Calculated properties

Ta4SeS in P4mm by Ziman's formula (on r²SCAN's electron-phonon coupling, with PBEsol's spin-orbit correction) => (1/ρ)(dρ/dT) of the phonon-limited resistivity at room temperature in r2SCAN with any SOC correction 0.355 % per K
Li2Ti3O7 in P21/m by HSE06 => magnetic moment per atom 0.00 μ_B/atom
rhombohedral Y2PS in No. 166 by phonons alone in r²SCAN, at 300 K => electron mean free path at room temperature 10.9 nm, phonon-limited electrical resistivity at room temperature 14.91 μΩ·cm
orthorhombic Y3CBi in No. 63 by r2SCAN => V/N 24.3 Å3/atom
Lu2MnSe4 spinel by HSE06 => calculated direct gap Eg^dir 2.17 eV
tetragonal CaNi4Cu8 in No. 139 by r2SCAN => ρ 8.02 g/cm^3, E_compound − E_competing phases 29 meV atom⁻¹, cohesion energy 4.01 eV per atom, D(EF) 0.51 per eV per atom
SrGe2O5 in Cmce by Boltzmann equation in r²SCAN => off-diagonal share of the lattice thermal conductivity at room temperature from r2SCAN Boltzmann transport 15.22 %, ratio of largest to smallest principal lattice thermal conductivity at room temperature from the phonon Boltzmann equation at the r²SCAN level 2.77, lattice contribution to the thermal conductivity along the least conducting axis at room temperature, calculated by solving the BTE with the r²SCAN functional 1.71 W/m-K, mean phonon Γ/ω at room temperature (r2SCAN BTE) 2.65 %, average lattice thermal conductivity at room temperature (r2SCAN) 3.07 W/m-K
ThB6 in Pm-3m by phonons alone in r²SCAN, at 300 K => electron mean free path λ at room temperature (r2SCAN) 16.1 nm
ThCo2Ni3 in Cmmm, (041) surface by r2SCAN => work function 3.95 eV
monoclinic FeNiAs in No. 6 by r2SCAN => V/N 12.8 Å3/atom
rhombohedral magnesium zirconate in No. 161, temperature: 300 by Boltzmann equation in the hybrid HSE06 => average lattice thermal conductivity at room temperature from the Boltzmann transport equation (HSE06) 10.30 W/m-K, κL along the lowest-κ direction at room temperature (HSE06, BTE) 9.89 W/m-K, lattice thermal conductivity anisotropy ratio κ_max/κ_min at room temperature (BTE, HSE06) 1.12, average fractional linewidth Γ/ω at room temperature from the HSE06 phonon BTE 1.57 %, κC/(κP + κC) at room temperature (phonon BTE, HSE06) 3.72 %
tetragonal BaAgSeF in No. 129 by a model fitted to full electron-phonon transport (PBEsol, on bands fitted to HSE06's) => peak directionally averaged thermoelectric power factor for electrons, predicted by a model fit to full matrix elements 2.0 μW/(cm K²)
monoclinic TaNbO4 in No. 12 by AMSET without the carriers' screening of phonons (r²SCAN's bands fitted to HSE06's, with spin-orbit coupling) => AMSET-calculated hole mobility μh at 600 K 2 cm²/(V s), p-type PF_max (AMSET, 600 K) 3.3 μW/(cm K²), thermoelectric power from AMSET for 10¹⁹ holes/cm³ at 600 K 527 uV/K, p-type zT_max at 600 K for an assumed κ_lat 0.19, AMSET-calculated p-type mobility at 600 K along the axis with the second-highest mobility 2 cm²/(V s), polar optical phonon scattering rate of holes in the pure crystal at 600 K 212.6 per ps
monoclinic CuMnO2 by Boltzmann equation in r²SCAN (remark: without scattering by spins) => r2SCAN anisotropy ratio (max/min) of the lattice thermal conductivity κL at room temperature 3.23, r2SCAN phonon thermal conductivity κph in the direction of poorest heat conduction at room temperature 9.50 W/m-K, average lattice thermal conductivity at room temperature from the Boltzmann transport equation with r2SCAN 22.19 W/m-K
triclinic AgCrO4 in No. 2 by r²SCAN+U => maximum local magnetic moment 0.38 Bohr magnetons, magnetization 0.00 T, lowest energy among non-FM spin configurations, referenced to FM -32 meV per magnetic atom
beta-bismuth(III) oxide by r²SCAN+rVV10 => formation energy -1.33 eV per atom; vs lab value: Bi2O3 (P21/c): formation enthalpy = -573.9 kJ/mol
Sc4InN3 in P63/mmc, (10-10) surface by r2SCAN => surface formation energy 1.47 J/m²
triclinic Ca2TiSnSi2O10 in No. 2, temperature: 300, mass of: Sn, mass: 47.9 by Boltzmann equation in r²SCAN, with Sn's mass set to 47.9 => average lattice thermal conductivity at room temperature (BTE, r2SCAN) with the atomic mass of one element changed 3.24 W/m-K, lattice thermal conductivity along the most conductive direction at room temperature (BTE, r2SCAN, atomic mass of one element changed) 3.77 W/m-K, lattice thermal conductivity along the least conductive direction at room temperature (BTE, r2SCAN, one element's atomic mass modified) 2.40 W/m-K, ratio of maximum to minimum directional lattice thermal conductivity at room temperature from the Boltzmann transport equation with r2SCAN and an altered atomic mass for one element 1.57, κ_lat (avg., isotopically pure, 300 K, r2SCAN-BTE, mass of one element modified) 3.25 W/m-K, mean phonon Γ/ω at room temperature (r2SCAN BTE, atomic mass of one species altered) 4.50 %
NaMgBO3 in C2/c by r2SCAN => ε_elec from r2SCAN 2.60
orthorhombic WNiB2 in No. 62 by r2SCAN => formation energy -0.34 eV per atom
cubic GdRuGa3(100) surface in No. 221 by r²SCAN+rVV10 => surface formation energy 1.69 J/m²
tetragonal In3AlP4 in No. 121 by HSE06 => calculated direct gap Eg^dir 2.05 eV; vs lab value: In3AlP4 (alloy, P63mc): band gap = 2.05 eV (nanostructure, 300 K, cathodoluminescence)
monoclinic zinc pyroarsenate in No. 15 by r2SCAN => static dielectric constant ε0 8.8
1T-platinum diselenide by r²SCAN+D4 => incompressibility 42 GPa